With PET-OMAD-S (machine-learned potential), we obtain for greenockite (CdS) (at 1.5 GPa) (remark: without LO-TO splitting) a top optical phonon of 305 cm⁻¹. Experiment gives CdS (F-43m) a highest zone-centre phonon of 246 cm⁻¹ (film, 4.1 nm, 100 K, in situ resonant Raman). With MACE-MPA-0 (machine-learned potential), we obtain for BeCdSSe (P3m1) a lowest optical phonon at the zone centre (negative if imaginary) of 90.28 cm⁻¹. Calculations on fcc Zr with DFT (PBEsol) yield a density of 6.809 g/cm³, a mean distance to the nearest neighbour of 3.157 Å, a lattice constant a of 4.465 Å and a shortest distance from Zr to another atom of 3.157 Å. When Zr (hexagonal, P63/mmc) is measured, the density is 6.51 g/cm³ (298 K). Calculations on zinc-blende BeTe (+2% uniaxial strain along [111], other dimensions held) with CHGNet 0.3.0 (machine-learned potential) yield an energy relative to the unstrained cell of 3.083 meV/atom and a uniaxial stress, positive in tension of 2.175 GPa. With DFT (PBEsol), we obtain for InLu2N3 (No. 164) a long-wavelength refractive index (mean over directions) of 3.070. With GFN1-xTB (tight binding), we obtain for fluorite-type NiSi2 (-2.25% uniaxial strain along [001], other dimensions held) an energy relative to the unstrained cell of 2.626 meV/atom and a uniaxial stress, positive in tension of -2.632 GPa. Calculations on rock-salt MgS (Fm-3m) (+3% uniaxial strain along [110], other dimensions held) with DFT (PBEsol) yield a calculated band gap of 2.4 eV. Calculations on cristobalite-type BPO4 with DFT (PBEsol) yield a volume of 11 Å³ per atom. Measurements on it find a volume of 10.38 Å³/atom (diffraction). With DFT (PBEsol), we obtain for PdPtGe (I-4m2) a resistivity at 300 K of 6 μΩ cm. With DFT (r2SCAN), we obtain for SnCdS2 (No. 187) a density of states within about 0.2 eV of the Fermi level of 0.099 states/eV per atom. With DFT (r2SCAN), we obtain for Al3Sc (No. 221) (on the lattice of RhAl3) a density of states within about 0.2 eV of the Fermi level of 0.243 states/eV per atom, a shear modulus (Hill average) of 128.9 GPa, a Young's modulus (Hill average) of 312.8 GPa, an elastic constant C11 of 327.2 GPa, an elastic constant C12 of 109.1 GPa and an elastic constant C44 of 144.1 GPa. Experimentally, unstrained Al3Sc (L1_2, Pm-3m) has a shear modulus of 68 GPa (298 K) and a Young's modulus of 166 GPa (298 K). With DFT (PBEsol), we obtain for AlB2-type NbB2 (No. 191) a lattice constant a of 3.094 Å, a lattice constant c of 3.291 Å, a density of 6.970 g/cm³, a mean distance to the nearest neighbour of 2.001 Å and a mean distance from Nb to its 12 nearest neighbours of 2.429 Å. Experimentally, it has a = 3.1, c = 3.3 Å (hexagonal) and a density of 6.97 g/cm³ (hexagonal).